First-principles data

monoclinic ordered SnS0.5Se1.5 in C2/m, #12, under biaxial strain of -1% in the (100) plane | PBE+D3(BJ) | calculated band gap: 0.54 eV
BaCaNb2O6 in P4/mmm, -1.5% biaxial strain in the (001) plane | PBEsol | energy relative to the unstrained cell: 7.796 meV/atom | mean in-plane stress, positive in tension: -6.408 GPa
Ni3Fe5 in Cmm2, at 12 GPa | LDA (VWN) | calculated band gap: 0.00 eV
TiMg in P-6m2 | r2SCAN+rVV10 (remark: doubtful: it includes the strain energy of another functional's geometry) | energy relative to the CuPt type structure: 34.80 meV/atom
antifluorite Mg2Ge in Fm-3m, #225 | MS2 | shear modulus (Hill average): 45.93 GPa | Young's modulus (Hill average): 107.8 GPa | elastic constant C11: 117.0 GPa | elastic constant C12: 24.10 GPa | elastic constant C44: 45.59 GPa [experiment: shear modulus 46.8 GPa (Voigt average from measured stiffnesses), C11 117.9 GPa (sound velocities), C12 23 GPa, C44 46.5 GPa]
orthorhombic ordered Si0.5Ge0.5O2 in Cmmm, #65 | PBEsol | volume: 8.6 Å³ per atom
alpha-MoO3 in Pnma, #62 | LDA | formation energy: -2.34 eV per atom [experiment: formation enthalpy -180 kcal/mol]
PtSe in Fm-3m | PET-OMAD-S (machine-learned potential) | bulk modulus: 143 GPa
tetragonal PbZnO2 in P4mm, #99, -2% axial strain in the [100] direction | rev-vdW-DF2 | calculated band gap: 1.58 eV
orthorhombic MoNbO5 in Amm2, #38 | rev-vdW-DF2 | net magnetic moment: 0.07 μB per atom
tetragonal InLiO2 in P4/mmm, #123, initialized in the P4/mmm phase | PBEsol | volume: 10.2 Å³ per atom
InAgRb2Cl6 double perovskite, (001) biaxial strain, ε∥ = -1.5%, ε⊥ = 0 | r2SCAN | mean electron effective mass: 0.30 electron masses
quartz (SiO2) in P3_221, #154, under biaxial strain of -1.2% in the (0001) plane | PBEsol | strain normal to the (0001) plane: 0.215 %
orthorhombic Sr2OBr2 in Cmmm, #65 | r2SCAN | mean electron effective mass: 0.46 electron masses
orthorhombic In3P2As in Pmn2_1, #31 | HSE06@PBE | calculated band gap: 0.80 eV
trigonal ScGa2B3As6 in P3m1, #156 | HSE06 | calculated band gap: 0.00 eV